Computed values

Calculations on the (11-20) surface of GeSnC2 (R3m) (5.1 Å film) with WC yield a work function Φ of 4.40 eV.
With DFT (LDA), we obtain for the (11-20) surface plane of AlInN2 (aluminum indium nitride) (R-3m) (6.1 Å film) a work function Φ of 4.86 eV.
With PBE+D3(BJ), we obtain for a sheet of PtSeTe (P3m1) (2 layers) (remark: doubtful) a work function Φ of 5.00 eV.
With DFT-PBEsol, we obtain for a neutral missing Al atom (VAl) in a sheet of aluminum antimonide (36-atom cell) (remark: doubtful) a work function Φ of 4.11 eV.
With DFT-PBE, we obtain for the (11-20) surface plane of TiNiSi4 (titanium nickel silicide) (R-3m) (9.1 Å film) a work function Φ of 4.62 eV.
Measurements on Y (P63/mmc) find a work function of 3.1 eV (photoelectric measurement). With r2SCAN+rVV10, we obtain for a hcp yttrium(10-10) slab (P6_3/mmc) (9.3 Å film) a work function Φ of 3.45 eV.
As measured, HfC (Fm-3m) has a work function of 4.63 eV. With DFT (LDA), we obtain for a rock-salt hafnium carbide(001) slab (4.6 Å film) a work function Φ of 3.34 eV.
Calculations on a sheet of Al2TaNbTe8 (aluminum tantalum niobium telluride) with DFT (LDA) yield a work function Φ of 5.11 eV.
With PBE+D3(BJ), we obtain for a sheet of HfSnS2Se2 (P2/m) (2 layers) a work function Φ of 5.93 eV.
With DFT-PBE, we obtain for the (100) surface plane of FeNiB2 (iron nickel boride) (Pmn2_1) (9.2 Å film) (remark: doubtful) a work function Φ of 5.08 eV.
Calculations on a (10-10) film of vanadium phosphide (about 8 Å thick, with Se for the outermost P) with DFT (LDA) (remark: doubtful) yield a work function Φ of 4.53 eV.
With DFT (LDA), we obtain for the (110) surface plane of Ta-W compound TaW (Pm-3m) (9.2 Å film) a work function Φ of 4.98 eV.
Calculations on a CuPt-ordered InGaSb2(11-20) slab (6.7 Å film) with DFT-PBEsol yield a work function Φ of 4.62 eV.
Calculations on the (100) surface plane of CaZn2Si2 (calcium zinc silicide) (Imm2) (6.1 Å film) with DFT-PBE yield a work function Φ of 3.83 eV.
Calculations on the (100) surface of Cu2Sb-type MnAlGe (P4/nmm) (3.8 Å film) with optB86b-vdW yield a work function Φ of 4.62 eV.
With rev-vdW-DF2, we obtain for the (010) surface plane of W-Mo compound WMo2 (Fmmm) (4.4 Å film) a work function Φ of 4.67 eV.